intermetallic Ta₂NbRu₂Cu (P4mm, #99) | PET-OMat-S (machine-learned potential) (remark: doubtful: it relaxed to a cell whose proportions differ from the given one's by over 8%) | formation energy per atom -0.14 eV atom⁻¹
silver tin indium selenide AgSnInSe₃ (Cmcm, #63) | PBEsol | atomic volume 24.1 A^3/atom
Pd3Au2In2 (R-3m) | LDA | DOS near E_F (about ±0.4 eV) 0.348 states/eV per atom
AgCF₃O₃S (R-3, #148), two-dimensional crystal, 1 ML | rev-vdW-DF2 | harmonic average of the effective mass of holes over crystal directions 1.690 m0
intermetallic Ti₄MoIr₃ (I4/mmm, #139) | mBEEF | DOS near E_F (about ±0.4 eV) 0.590 states/eV per atom
YTaN2O (Pmc21) | SevenNet-0 (machine-learned potential) | minimum optical phonon frequency ω_min at the Γ point (imaginary modes negative) 73.93 1/cm
(100) intermetallic V₅W₂Cr surface (I4/mmm, #139), thickness t = 10.6 Å | PBEsol | surface energy 3.01 J/m2
infinite-layer CuO₂Sr (P4/mmm, #123), Gd substitutional on Sr, 1 out of 8 | PET-OMat-S (machine-learned potential) | energy of substitution -2.35 eV
intermetallic Ag₆Al (R-3, #148) | PBEsol | DOS near E_F (about ±0.4 eV) 0.290 states/eV per atom
TiTa (Cmmm), (100) surface, 6.9 Å film | r2SCAN (remark: doubtful: the cells may differ in a second way, such as a distortion that only some of them made, so their differences needn't come from the stated change) | DOS near E_F (about ±0.2 eV) 1.894 states/eV per atom
rocksalt PbTe, P substitutional on Pb, 1 out of 16 | HSE06 | calculated largest energy gap near the Fermi level 1.268 eV | calculated ε(lowest unoccupied) − ε(highest occupied) 0.000 eV [measured: undoped PbTe (rock salt, Fm-3m): band gap 0.32 eV (300 K, earlier experiment)]
titanium vanadium silicide Ti₂VSi₃ (Amm2, #38), neutral Si-on-Ti antisite (site 1 of 2), 36-atom supercell, elemental reference states | LDA (remark: doubtful: it includes the strain energy of another functional's geometry) | formation energy E_f 0.73 eV
intermetallic TaNb₂Mo₃ (P4/mmm, #123), vanadium substitutional on Nb, 1 out of 8 | r2SCAN+SOC (remark: doubtful: it includes the strain energy of another functional's geometry) | energy of substitution 0.25 eV
ordered InTe₀.₅S₀.₅ (R3m, #160), two-dimensional crystal, thickness of 2 layers | r2SCAN+SOC (remark: doubtful) | conduction band minimum below the vacuum level 5.00 eV
lithium niobium telluride LiNbTe₂ (P6₃/mmc, #194), vanadium substitutional on Nb, 1 out of 8 | HSE06 (remark: doubtful: it includes the strain energy of another functional's geometry) | energy of substitution 0.90 eV
AuS₂ScSeSn (Cmcm, #63), As substitutional on Se, 1 out of 6 | MS-PBEl (remark: doubtful: it includes the strain energy of another functional's geometry) | energy of substitution 1.34 eV
(10-10) intermetallic FePt₂ surface (P-62m, #189), thickness t = 19.1 Å | PBEsol | work function Φ 5.20 eV
ordered GaAs₀.₈Sb₀.₂ (I-4m2, #119), neutral Ga-site vacancy (site 3 of 3), 30-atom supercell | EV93 | calculated ε(lowest unoccupied) − ε(highest occupied) 0.000 eV
AlN (F-43m), Ni substituting for Al, 1 in 27 | TM (remark: doubtful: it includes the strain energy of another functional's geometry) | energy of substitution 4.99 eV
(11-20) FSeY surface (P6₃/mmc, #194), thickness t = 3.9 Å | HSE06 | average nearest-neighbor distance 2.420 Å | height difference between the highest and lowest nuclei in the film 2.658 Å | shortest interatomic distance 2.172 Å
intermetallic CrWMn₂Rh₁₂ (I4/mmm, #139) | PET-OMat-S (machine-learned potential) | B_0 226 GPa
ordered In₀.₇₅Ga₀.₂₅Se (Cm, #8), two-dimensional crystal, thickness of 2 layers | rVV10 (remark: doubtful) | ionization energy 5.65 eV
ordered Ge₀.₅Si₀.₅O₂ (P-42₁m, #113) | revTPSS (remark: doubtful: it includes the strain energy of another functional's geometry) | formation energy per atom -2.19 eV atom⁻¹
(001) intermetallic Ti₂Sn surface (I4/mmm, #139), thickness t = 4.5 Å | BEEF-vdW | DOS near E_F (about ±0.2 eV) 1.965 states/eV per atom